Within PBEsol, SrCuBi in P63/mmc is found to have a volume of 27 Å³ per atom.

Within LDA, CaSn2 in #164 (under uniaxial strain of +1.5% in the [11-20] direction) is found to have a volume of 28 Å³ per atom.

hexagonal vanadium disilicide was studied in PBEsol, where its volume equals 12 Å³ per atom. When VSi2 (P6222) is measured, the volume is 12.82 Å³/atom (diffraction).

Within rVV10, SnPtS2Te2 in #156 (ε_biax = -1% in the (0001) plane) (remark: doubtful: it relaxed to a cell whose proportions differ from the given one's by over 8%) is found to have a volume of 26 Å³ per atom.

TaTi2Co9 in P-3m1 was studied in MACE-MPA-0 (machine-learned potential), where its volume equals 12 Å³ per atom.

SrH2SeS in #156 was studied in rVV10, where its volume equals 23 Å³ per atom.

Within MACE-MPA-0 (machine-learned potential), Ba4Sn3GeO12 in #1 is found to have a volume of 19 Å³ per atom.

InGaAl2N4 in C2/m was studied in PET-MAD-S 1.6+D3(BJ) (machine-learned potential), where its volume equals 10 Å³ per atom.

Rb2InBiI6 in #148 (ε_biax = -3.6% in the (11-20) plane) was studied in PET-MAD-S 1.6 (machine-learned potential), where its volume equals 46 Å³ per atom.

Zn2InGa3O8 in R-3m was studied in LDA, where its volume equals 11 Å³ per atom.

Sr2MnO2Cl2 in #139 was studied in r2SCAN, where its volume equals 19 Å³ per atom.

Within PET-OMat-S (machine-learned potential), Ba3Rh6ZnCd2 in #12 is found to have a volume of 26 Å³ per atom.

SrCo2Ge2 in #139 was studied in HSE06, where its volume equals 17 Å³ per atom.

Within HSE06, Be3Cu5S6Se2 in #156 is found to have a volume of 17 Å³ per atom.

Within PBEsol, inverse spinel magnesium gallate in #74 is found to have a volume of 10 Å³ per atom.

Within r²SCAN+SOC, Pt2Cu2AsPS4 in #8 is found to have a volume of 17 Å³ per atom.

Within rVV10, Pt4S3Se5 in P3m1 is found to have a volume of 21 Å³ per atom.

Cd3GeI8 in #166 was studied in LDA, where its volume equals 34 Å³ per atom.

tantalum tetraboride (TaB4) in #194 was studied in r2SCAN, where its volume equals 9 Å³ per atom.

Within MACE-MPA-0 (machine-learned potential), Y2LuInO in #123 (at p = 15 GPa) is found to have a volume of 19 Å³ per atom.

zinc orthostannate (Zn2SnO4) in #55 was studied in PET-MAD-S 1.6+D3(BJ) (machine-learned potential), where its volume equals 11 Å³ per atom.

Within r2SCAN, BiSbIn2O6 in #31 (under uniaxial strain of +1% in the [001] direction) is found to have a volume of 14 Å³ per atom.

Within HSE06, Ba2Au4AlGaGe2 in #21 is found to have a volume of 23 Å³ per atom.

Within r2SCAN, GeSi4C4Sn in #82 is found to have a volume of 13 Å³ per atom.

Within LDA, Cs2PdH6 in #225 is found to have a volume of 18 Å³ per atom.

Cu3Ir4Sn2 in #164 was studied in r2SCAN, where its volume equals 15 Å³ per atom.

Within rVV10, GeSnS2Se2 in Pm is found to have a volume of 24 Å³ per atom.

Within PBEsol, Be3Zn2SeTe4 in #160 (under uniaxial strain of -1.5% in the [11-20] direction) is found to have a volume of 23 Å³ per atom.

Within r2SCAN, TiAg3 in #194 (ε_biax = -2% in the (0001) plane) (remark: doubtful) is found to have a volume of 17 Å³ per atom.

Ta3AgAu2 in #12 was studied in PBEsol, where its volume equals 17 Å³ per atom.

Within r2SCAN, GeTe2 in P3121 is found to have a volume of 35 Å³ per atom.

Within r²SCAN+SOC, Al4NAs2P in #160 is found to have a volume of 19 Å³ per atom.